Calculated properties

Crystal & Symmetry & System & Theory & Remark & Result & observed \\
\hline
Al3GaInSb5 & R3m & - & RS-DDH & - & theoretical largest Eg near the Fermi energy 0.656 eV; theoretical energy separation between the highest filled and lowest empty states 0.656 eV & - \\
O4Sn2Ti & P42/mbc & Si on the O site (Si_{O}) (next to 1 Sn and 2 Ti), sublattice concentration 1/16 & GGA-PBEsol & - & theoretical largest Eg near the Fermi energy 0.499 eV; theoretical energy separation between the highest filled and lowest empty states 0.499 eV & undoped O4Sn2Ti (P42/mbc): band gap 1.5 eV (powder, surface photovoltage spectroscopy) \\
AsGa4P2Sb & P-4m2 & - & HSE06 hybrid DFT & - & theoretical largest Eg near the Fermi energy 1.249 eV; theoretical energy separation between the highest filled and lowest empty states 1.249 eV & - \\
As3Ga4Sb & C2221 & Se on the As site (Se_{As}) (site 1 of 2), sublattice concentration 1/12 & HSE06 hybrid DFT & - & theoretical largest Eg near the Fermi energy 0.655 eV; theoretical energy separation between the highest filled and lowest empty states 0.000 eV & GaAs0.75Sb0.25 (alloy, F-43m): band gap 1.08 eV (film, 300 K, photoemission) \\
SrGe2As2 & - & neutral Ge vacancy in a sheet, 35-atom cell & r2SCAN meta-GGA & - & theoretical largest Eg near the Fermi energy 0.608 eV; theoretical energy separation between the highest filled and lowest empty states 0.028 eV & - \\
ClSbSe & - & S on the Se site (S_{Se}) in a sheet, sublattice concentration 1/10 & HSE06 hybrid DFT & - & theoretical largest Eg near the Fermi energy 1.930 eV; theoretical energy separation between the highest filled and lowest empty states 1.930 eV & - \\
GaI4K2Na & P2/m & Se on the I site (Se_{I}) (next to 2 Ga, 3 K and 1 Na), x_Se = 12.5% & optB88-vdW & - & theoretical largest Eg near the Fermi energy 2.118 eV; theoretical energy separation between the highest filled and lowest empty states 0.031 eV & - \\
B2HgO6Sn & R-3 & neutral B on the Hg site (B_{Hg}), simulation box of 40 atoms & GGA-PBEsol & - & theoretical largest Eg near the Fermi energy 1.730 eV; theoretical energy separation between the highest filled and lowest empty states 0.000 eV & - \\
CsK2YbP2O8 & P-3m1 & Se substituting for O (site 1 of 2), 1 in 16 & r2SCANh & 4f levels left out & theoretical largest Eg near the Fermi energy 5.022 eV; theoretical energy separation between the highest filled and lowest empty states 5.022 eV & - \\
BeMgSe2 & Cm & Cl on the Se site (Cl_{Se}) (next to 1 Be), sublattice concentration 1/24 & PBEsol0 & - & theoretical largest Eg near the Fermi energy 2.150 eV; theoretical energy separation between the highest filled and lowest empty states 1.855 eV; total spin magnetic moment of the cell 1 Bohr magnetons; maximum local spin moment 0.161 Bohr magnetons & - \\
Ca3O12Sn4Sr & Pm & neutral vacant O site (Va_{O}) (site 8 of 8), simulation box of 40 atoms & HSE06 hybrid DFT & - & theoretical largest Eg near the Fermi energy 2.269 eV; theoretical energy separation between the highest filled and lowest empty states 2.269 eV & - \\
Al3PAsSb & C222 & - & r2SCAN meta-GGA & - & theoretical largest Eg near the Fermi energy 1.277 eV; theoretical energy separation between the highest filled and lowest empty states 1.277 eV & - \\
MgO8Si2Zn3 & Imm2 & Au on the Mg site (Au_{Mg}), sublattice concentration 1/4 & GGA-PBEsol & - & theoretical largest Eg near the Fermi energy 1.952 eV; theoretical energy separation between the highest filled and lowest empty states 0.015 eV & - \\
CrKSeTe & R3m & - & HSE06 hybrid DFT & - & theoretical largest Eg near the Fermi energy 1.085 eV; theoretical energy separation between the highest filled and lowest empty states 1.085 eV; maximum local spin moment 3.349 Bohr magnetons & - \\
ClS3Se8Zr6 & - & isolated sheet, dopants on nearby sites & GGA-PBEsol & - & theoretical largest Eg near the Fermi energy 0.571 eV; theoretical energy separation between the highest filled and lowest empty states 0.000 eV & - \\
As8Ga5In3 & P1 & neutral vacant As site (Va_{As}) (site 7 of 8), simulation box of 32 atoms & r2SCAN meta-GGA & - & theoretical largest Eg near the Fermi energy 0.214 eV; theoretical energy separation between the highest filled and lowest empty states 0.000 eV & - \\
Li2ZnGeSe4 & Pc & Na substituting for Li (site 1 of 2), 1 in 8 & r2SCAN meta-GGA & - & theoretical largest Eg near the Fermi energy 2.338 eV; theoretical energy separation between the highest filled and lowest empty states 2.338 eV & undoped Li2ZnGeSe4 (monoclinic, Pc): band gap 1.86 eV \\
Mn2Cl2BrI & Cm & neutral I vacancy, 24-atom cell & DD-RSH-CAM & doubtful: the cell, or its vacuum, may be too small for this result & theoretical largest Eg near the Fermi energy 2.986 eV; theoretical energy separation between the highest filled and lowest empty states 1.253 eV & - \\
Ba3SiO5 & P-43m & Sb substituting for Si, 1 in 4 & HSE06 hybrid DFT & - & theoretical largest Eg near the Fermi energy 2.213 eV; theoretical energy separation between the highest filled and lowest empty states 1.234 eV; total spin magnetic moment of the cell 1 Bohr magnetons; maximum local spin moment 0.142 Bohr magnetons & - \\
europium(II) iodide & Pbca & Br on the I site (Br_{I}) (3-fold site), sublattice concentration 1/16 & HSE06 hybrid DFT & - & theoretical largest Eg near the Fermi energy 3.385 eV; theoretical energy separation between the highest filled and lowest empty states 3.385 eV; total spin magnetic moment of the cell 56 Bohr magnetons; maximum local spin moment 6.983 Bohr magnetons & - \\
Mg2GeO4 & Fd-3m & Cu substituting for Ge, 12.5% Cu & HISS & - & theoretical largest Eg near the Fermi energy 3.815 eV; theoretical energy separation between the highest filled and lowest empty states 2.695 eV; total spin magnetic moment of the cell 3 Bohr magnetons; maximum local spin moment 1.155 Bohr magnetons & Mg2GeO4 (spinel, Fd-3m): optical gap 5.1 eV (film, spectroscopic ellipsometry) \\
γ-Ba4O9Ta2 & P63/m & Se on the O site (Se_{O}) (4-fold site), sublattice concentration 1/18 & GW (G₀W₀@r2SCAN) & - & theoretical largest Eg near the Fermi energy 5.179 eV; theoretical energy separation between the highest filled and lowest empty states 5.179 eV & - \\
F6GaInMn & P312 & neutral interstitial Li (Li_{i}), simulation box of 27 atoms & HSE06 hybrid DFT & doubtful & theoretical largest Eg near the Fermi energy 1.589 eV & - \\
CdHg6Te7 & P1 & neutral Cd-on-Hg antisite (site 4 of 6), 28-atom cell & HSE06 hybrid DFT & - & theoretical largest Eg near the Fermi energy 0.300 eV; theoretical energy separation between the highest filled and lowest empty states 0.300 eV & - \\